First-principles data

## WPd12 (Im-3, #204), Co_Pd, 1 out of 24
PBEsol results
substitution energy: 0.55 eV

## Ti2Te3 (C2/m, #12), (100) slab, slab thickness = 12.0 Å
r²SCAN+SOC results
work function: 4.44 eV

## Ga5AlP4As2 (Cm), (010) surface, 5.8 Å film
r²SCAN+D3(BJ)-ATM results
remark: doubtful: it includes the strain energy of another functional's geometry
surface energy: 0.97 J/m2

## Zr2NbCN2 (P-3m1, #164), (11-20) slab, slab thickness = 9.6 Å
r2SCAN results
surface energy: 2.71 J/m2

## Ba2YS3 (C2/m, #12)
r2SCAN results
lattice constant a: 7.393 Å
lattice constant b: 12.78 Å
lattice constant c: 7.549 Å
density: 4.530 g/cm³
mean distance to the nearest neighbour: 2.911 Å
β of the conventional cell: 109.1 °

## Ti8PdSi2Sb4 (C2, #5), V_Si^×, 30-atom host supercell
HSE06 results
density of states within about 0.4 eV of the Fermi level: 0.636 states/eV per atom

## K2RuF6 (P-3m1, #164), V_F^×, 27-atom host supercell
PBEsol results
density of states within about 0.4 eV of the Fermi level: 0.459 states/eV per atom
spin polarisation near the Fermi level: -96.62 %
net spin moment of the cell: 7 μB
largest spin moment on one atom: 1.958 μB

## NiWO4 (P2/c, #13)
HSE12s results
remark: not the ground state
calculated widest gap near the Fermi level: 4.471 eV
calculated gap between filled and empty levels: 4.471 eV
largest spin moment on one atom: 1.810 μB
experiment: band gap = 2.97 eV (wolframite), ordered moment = 2.25 μB (for Ni, by neutron diffraction, on a single crystal)

## Ti8C3N2 (C2/m), Bi substituting for Ti (next to 3 C and 1 N), 1 in 16
r²SCAN+rVV10+SOC results
density of states within about 0.4 eV of the Fermi level: 0.512 states/eV per atom

## Au7Cu2 (P-31m, #162), Pd_Au (next to 6 Au and 6 Cu), 1 out of 21
HSE06 results
remark: doubtful
substitution energy: -0.57 eV

## tetragonal BaO2, (100) slab, slab thickness = 9.4 Å
LDA results
ionization energy: 3.04 eV

## HfPd2P2 (P-3m1), (11-20) surface, 5.8 Å film
HSE06 results
density of states within about 0.2 eV of the Fermi level: 0.263 states/eV per atom

## O1-NiO2, Ru_Ni, 1 out of 9
LAK results
net spin moment of the cell: 2 μB
largest spin moment on one atom: 1.700 μB

## Ta5NbW6 (Immm), (001) surface, 13.6 Å film
LDA results
remark: doubtful: it includes the strain energy of another functional's geometry
surface energy: 3.50 J/m2

## AgAlS2 (R-3m, #166)
r²SCAN+D3(BJ) results
volume: 19.3 Å³/atom
experiment: AgAlS2 (P3m1): volume = 18.14 Å³/atom (diffraction)

## Pd3AgZn (C2/m), (001) surface, 21.1 Å film
PBEsol results
work function: 4.59 eV

## Ta3TiPt2Al6 (P3m1)
PBEsol+DMFT results
largest lasting moment of a d shell in the paramagnet: 0.188 μB
largest instantaneous moment of a d shell: 1.630 μB
mass enhancement of the quasiparticles: 1.053

## ScPd7Ge2 (I4/mmm, #139), (100) slab, slab thickness = 8.0 Å
optPBE-vdW results
work function: 4.74 eV

## Li4Mg4Bi3As (P-43m, #215)
PBEsol+D3 results
energy of formation: -0.54 eV/atom

## diamond cubic Sn, Ir_Sn, 1 out of 32
HSE06 results
remark: doubtful: it includes the strain energy of another functional's geometry
substitution energy: 1.56 eV

## Ru4Ni3, (100) film, about 8 Å thick ({221} on the underlying cubic axes), with Rh for the outermost Ru
HISS results
work function: 4.66 eV

## Hf2Ti2Al3 (Cmmm, #65)
r²SCAN+SOC results
density of states within about 0.4 eV of the Fermi level: 0.547 states/eV per atom

## Nb3MoCN2 (Immm, #71), (100) slab, slab thickness = 10.9 Å
HSE06 results
remark: doubtful: it includes the strain energy of another functional's geometry
surface energy: 1.75 J/m2

## In4AlAs2Sb3 (Imm2, #44)
EV93 results
remark: doubtful: the gap is so narrow that the bands may be inverted
mean electron mass: 0.03 m_e